First-principles data

PBE0@PBE run on GeHf2N4 [I-42d] finished: calculated minimum vertical band gap = 3.548 eV
LAK run on Ba₂TiSnO₆ [#123] (remark: doubtful: it includes the strain energy of another functional's geometry) finished: E_form = -2.93 eV/atom
DFT-PBEsol run on HfTiN₂ [#164] finished: ρ = 9.767 g/cc, average nearest-neighbor distance ⟨dNN⟩ = 2.193 angstrom, cell length a = 3.042 angstrom, c-axis lattice parameter = 5.398 angstrom, average Ti-site bond length (6 nearest neighbors) = 2.170 angstrom
AM05 run on TiNb5W2C4 [Pm], +0.8% uniaxial strain along [001] finished: DOS within ~0.4 eV of EF = 0.430 states/eV per atom, strain energy per atom = 0.918 meV per atom, uniaxial tensile stress (negative in compression) = 2.940 GPa
r²SCAN+D3(BJ) run on Sn₂GeSi [#25], +1% biaxial strain in the (001) plane finished: V/N = 27.9 Å³ per atom
DFT-HSE06 run on K₂TaBiO₆ [#225] finished: calculated bandgap = 2.14 eV
DFT-PBEsol run on L10 NiFe, -0.5% biaxial strain in the (001) plane finished: V/N = 10.7 Å³ per atom; vs experiment: unstrained NiFe (P4/mmm): volume = 11.49 Å³/atom (diffraction)
DFT-PBE run on vacancy-ordered double perovskite Cs2SnCl6 [Fm-3m] (remark: doubtful) finished: directional harmonic mean hole mass ⟨1/mh*⟩⁻¹ = 2.017 m0
DFT-PBEsol run on As₄SSe₅, two-dimensional (2D) nanosheet finished: average nearest-neighbor distance ⟨dNN⟩ = 2.621 angstrom, thickness between the outermost atoms = 6.378 angstrom, cell length a = 3.717 angstrom, b lattice parameter = 6.436 angstrom, average As-site bond length (6 nearest neighbors) = 2.664 angstrom
WC run on MnCoB₂ [#31] finished: DOS within ~0.2 eV of EF = 0.490 states/eV per atom, electron spin polarization in an energy window around EF = -46.76 %, highest spin magnetic moment among all atomic sites = 1.734 μ_B
HSE06@PBE run on Sb₂Se₂Te, two-dimensional (2D) nanosheet (remark: doubtful) finished: conduction band minimum below the vacuum level = 4.63 eV
DFT-PBE run on AgCuAl [#156], -1.2% uniaxial strain along [0001] finished: DOS within ~0.2 eV of EF = 0.305 states/eV per atom, average Fermi velocity = 9.146 10⁵ m/s
PET-OMat-S (machine-learned potential) run on PtNiAs [#129] finished: V/N = 14.5 Å³ per atom
PBE+U run on CdCoMn₄O₈ [#216] finished: calculated gap between occupied and unoccupied bands at the sampled k-points (may overestimate the band gap, reported as 0 below 0.1 eV) = 0.00 eV
DFT-r2SCAN run on rocksalt AlSb finished: DOS within ~0.2 eV of EF = 0.524 states/eV per atom, average Fermi velocity = 8.737 10⁵ m/s
DFT-r2SCAN run on HfSnSSe₃, two-dimensional (2D) nanosheet, +3% biaxial strain in its plane (remark: doubtful) finished: conduction band minimum below the vacuum level = 5.88 eV